Computed values

| compound | symmetry | system | measured | theory | volume [Å^3/atom] |
|---|---|---|---|---|---|
| Ba2InSbO6 | R-3 | - | - | DFT-PBE | 14.7 |
| ZrSiO4 | P4/nbm | - | ZrSiO4 (I41/amd): volume = 10.97 Å³/atom (diffraction) | PBE+U+D3(BJ)-ATM | 9.8 |
| Ti3NbSi8 | Cm | - | - | DFT-PBE | 14.5 |
| vanadium titanium silicide VTiSi2 | Cmmm | +1.5% uniaxial strain along [001] | - | MACE-MPA-0 (machine-learned potential) | 13.6 |
| calcium magnesium lead germanide Ca2MgPbGe2 | P-4m2 | P-4m2 order with 33% unlike pairs | - | MACE-MPA-0 (machine-learned potential) | 28.1 |
| iron nickel fluoride FeNiF4 | Cmmm | - | - | SevenNet-0 (machine-learned potential) | 12.1 |
| SmSI-type HfNCl | - | - | - | PET-MAD-S 1.6+D3(BJ) (machine-learned potential) | 17.0 |
| AuIn intermetallic | Fm-3m | - | - | DFT-PBEsol | 22.2 |
| Ga2Al2PSb3 | R3m | - | - | MACE-MPA-0 (machine-learned potential) | 27.6 |
| wurtzite CdS | - | - | volume = 25.12 Å³/atom (diffraction) | DFT-PBEsol | 24.6 |
| B5N2As3 | Imm2 | - | - | PET-OMat-S (machine-learned potential) | 10.4 |
| L12 Pd3Sn | Pm-3m | - | volume = 15.71 Å³/atom (diffraction) | PET-MAD-S 1.6 (machine-learned potential) | 16.1 |
| normal spinel MgGa2O4 | - | -1% biaxial strain in the (001) plane | - | DFT-PBEsol | 10.4 |
| aluminum indium gallium oxide AlInGa2O6 | R3 | - | - | DFT-PBEsol | 10.1 |
| barium tungsten oxide BaWO3 | Pm-3m | - | - | MS2 | 13.1 |
| AlB2-type VB2 | - | -1.6% uniaxial strain along [1-100] | unstrained VB2 (P6/mmm): volume = 7.82 Å³/atom (diffraction) | PET-OMat-S (machine-learned potential) | 7.8 |
| frankdicksonite (BaF2) | - | +1.6% uniaxial strain along [111] | unstrained BaF2 (Fm-3m): volume = 19.86 Å³/atom (diffraction) | PET-OMat-S (machine-learned potential) | 20.8 |
| copper bismuth oxide CuBiO2 | Immm | -1.5% biaxial strain in the (010) plane | - | PET-MAD-S 1.6 (machine-learned potential) | 15.9 |
| Y2CuO4 | I4/mmm | at 8 GPa | - | DFT-PBE | 11.9 |
| zirconium selenide ZrSe2 | Fm-3m | - | - | DFT-PBE | 24.0 |
| LaZn | Pm-3m | - | volume = 26.37 Å³/atom (diffraction) | DFT-r2SCAN | 26.4 |
| GeSiO4 | P21 | -3% uniaxial strain along [100] | - | SevenNet-l3i5 (machine-learned potential) | 15.1 |
| lithium silver niobium oxide Li2AgNbO4 | P-6m2 | at 4 GPa | - | PET-MAD-S 1.6 (machine-learned potential) | 12.3 |
| sodium silver sulfide NaAg3S2 | Fd-3m | - | volume = 19.66 Å³/atom (diffraction) | DFT (LDA) | 18.1 |